Computed values

With PBEsol, we obtain for Li4Sr3SnGeN6 (Cm, #8) a mean atomic volume of 13.5 A^3/atom.
With PBEsol, we obtain for Ag2GeSTe2 (P3m1, #156) a mean atomic volume of 21.8 A^3/atom.
Calculations on CaIrAl4Si2 (P4/mmm, #123) with PET-OMAD-S (machine-learned potential) yield a mean atomic volume of 17.8 A^3/atom.
Calculations on ordered MnAl0.5In0.5 (P4/mmm, #123) with r2SCAN yield a mean atomic volume of 16.1 A^3/atom.
With PBEsol, we obtain for SrMgAl3 (I-4m2) a mean atomic volume of 23.1 A^3/atom.
Calculations on Ca2Cu2PAs (P-6m2) with HSE06 yield a mean atomic volume of 19.4 A^3/atom.
Calculations on Rb2SiCl6 (Fm-3m, #225) with LDA yield a mean atomic volume of 23.8 A^3/atom.
Calculations on Pt3TeSSe4 (P3m1, #156) (+1% biaxial strain in the (0001) plane) with HSE06+D3(BJ) (remark: doubtful: it relaxed to a cell whose proportions differ from the given one's by over 8%) yield a mean atomic volume of 19.3 A^3/atom.
With HSE06, we obtain for Sr4CdHgAs4 (Cm, #8) (+1% biaxial strain in the (001) plane) a mean atomic volume of 29.3 A^3/atom.
Calculations on Ba2AgO2F (R-3m, #166) with r²SCAN+rVV10 yield a mean atomic volume of 22.1 A^3/atom.
With BLYP, we obtain for Mg2CdZnO4 (P-4m2, #115) (+0.5% uniaxial strain along [001]) a mean atomic volume of 13.7 A^3/atom.
With WC, we obtain for Y2PtO2 (I4/mmm, #139) a mean atomic volume of 16.7 A^3/atom.
Calculations on Ca2In2S5 (P-3m1, #164) (+0.8% biaxial strain in the (0001) plane) with HSE06+D3 yield a mean atomic volume of 25.5 A^3/atom.
With HISS, we obtain for Ga4PAs2Sb (P-4m2, #115) a mean atomic volume of 23.2 A^3/atom.
With HISS+SOC, we obtain for Cs2KAc3Te6 (C2/m, #12) a mean atomic volume of 44.9 A^3/atom.
Calculations on Zn7S3SeTe3 (R3m) with PET-OMat-S (machine-learned potential) yield a mean atomic volume of 24.6 A^3/atom.
With r²SCAN+D4, we obtain for La2SeSCl2 (Pmn21) a mean atomic volume of 24.5 A^3/atom.
With LDA, we obtain for CaTiPt2Sn (I-4m2, #119) a mean atomic volume of 19.8 A^3/atom.
With vdW-DF-cx, we obtain for diamond-cubic Ge (Fd-3m, #227) (at 2 GPa) a mean atomic volume of 22.3 A^3/atom. Experiment gives Ge (Fd-3m) at ambient pressure a volume of 22.63 Å³/atom (diffraction).
Calculations on BeHgGeTe4 (I-4) with r2SCAN yield a mean atomic volume of 30.6 A^3/atom.
Calculations on Cd4PbS3Se2 (Imm2, #44) with LDA yield a mean atomic volume of 27.4 A^3/atom.
With PET-OMat-S (machine-learned potential), we obtain for Ga2Al2AsBi3 (P3m1, #156) a mean atomic volume of 31.2 A^3/atom.
Calculations on AcAgOSe (P4/nmm) (+0.5% biaxial strain in the (110) plane) with MACE-MPA-0+D3(BJ) (machine-learned potential) yield a mean atomic volume of 20.1 A^3/atom.
Calculations on TaCuAl (Imma, #74) with r²SCAN+D3(BJ) yield a mean atomic volume of 14.1 A^3/atom.